compound; symmetry; system; functional; ionisation energy [eV]; experimental value
anatase TiO2(001); -; top layer O, then Ti, from the bulk band edges; r2SCAN; 7.20; ionisation energy = 7.99 eV ((001) face, photoelectron spectroscopy)
cubic Co1 Cr4 Ni1 S8(110); #216; top layer NiCoCr2S4, then 2 S, from the bulk band edges; HSE06; 6.41; -
orthorhombic S4 Sc2 Sr1(100); #62; top layer Sr, then S, from the bulk band edges; HSE06; 5.09; -
monoclinic Bi1 O9 Ta3(10-2); #11; top layer 2 O, then 2 O and O, from the bulk band edges; HSE06; 7.97; -